Task: estimate the DD-r2SCANH result for K<sub>2</sub>CuIrH<sub>6</sub> (P-3m1) ((0001) biaxial strain, ε = +1%).
Answer: theoretical direct band gap 4.526 eV

Q: What does r2SCAN give for Li<sub>3</sub>AgGe<sub>2</sub>O<sub>6</sub> (P2<sub>1</sub>)?
A: The theoretical direct band gap is 1.882 eV.

Q: What does DD-PBE0 give for ordered Mg<sub>0.8</sub>Zn<sub>0.2</sub>O (I4/m)?
A: The theoretical direct band gap is 6.772 eV.

Task: estimate the vdW-DF-cx result for ordered MgZn<sub>0.5</sub>Cd<sub>0.5</sub>PtO<sub>4</sub> (Imm2) (under uniaxial strain of +0.5% in the [010] direction).
Answer: theoretical direct band gap 0.954 eV

Q: What does rev-vdW-DF2 give for CaSnO<sub>3</sub> (C2/m)?
A: The theoretical direct band gap is 2.394 eV.

Q: What does PBEsol give for Cd4MgSe5 (I-4m2) (on the lattice of Cd4MgS5)?
A: The theoretical direct band gap is 1.101 eV.

Task: estimate the DD-r2SCANH result for H<sub>2</sub>InBr<sub>5</sub> (P1).
Answer: theoretical direct band gap 5.491 eV

Task: estimate the r2SCAN result for ordered LiBa<sub>0.5</sub>Sr<sub>0.5</sub>P (P-3m1).
Answer: theoretical direct band gap 1.534 eV

Q: What does HSE06 give for LiBa2CuAs2 (P-6m2) (on the lattice of LiBa2CuSb2)?
A: The theoretical direct band gap is 0.679 eV.

Q: What does LMBJ give for CsKAuP (P2<sub>1</sub>/m) (under 2 GPa)?
A: The theoretical direct band gap is 1.408 eV.

Measurements on ZnTe (P63mc) find a band gap of 2.3 eV (nanostructure, micro-photoluminescence of single nanowires at room temperature).
Q: What does DD-RSH-CAM give for hexagonal ZnTe (P6<sub>3</sub>mc) ((11-20) biaxial strain, ε = +2%)?
A: The theoretical direct band gap is 2.205 eV.

Q: What does GW (G₀W₀@r2SCAN) give for orthorhombic Cd<sub>2</sub>SnO<sub>4</sub> ((100) biaxial strain, ε = -2.4%)?
A: The theoretical direct band gap is 1.885 eV.